First-principles data

## ordered Hf0.5Zr0.5S2 [#164], ε = -2.4% along [1-100], all other strain components zero
GW (G₀W₀@PBE) results
calculated lowest direct bandgap: 2.313 eV

## fluorite CaF2
GW (G₀W₀@PBE) results
calculated lowest direct bandgap: 10.69 eV
expt.: smallest direct gap 12.1 eV (far-UV reflectance)

## anatase-type SnO2
HSE06@PBE results
calculated lowest direct bandgap: 3.697 eV
expt.: SnO2 (P42/mnm): band gap 3.6 eV (300 K, optical)

## ScYAlN3 [#156]
PBE0 results
calculated lowest direct bandgap: 3.373 eV

## ordered Hf0.25Zr0.75Se2 [#38]
PBE results
calculated lowest direct bandgap: 0.467 eV

## Ba2BiTaO6 [#25]
HSE06@PBE results
calculated lowest direct bandgap: 3.379 eV
expt.: Ba2BiTaO6 (R-3): band gap 3.2 eV (film, 40 nm, optical absorption)

## rock-salt AgI
SCAN results
calculated lowest direct bandgap: 2.915 eV
expt.: AgI (P63mc): band gap 2.8 eV

## NaCsGeCl6 [F-43m], +1.6% biaxial strain in the (110) plane, other dimensions held
PBE results
calculated lowest direct bandgap: 1.569 eV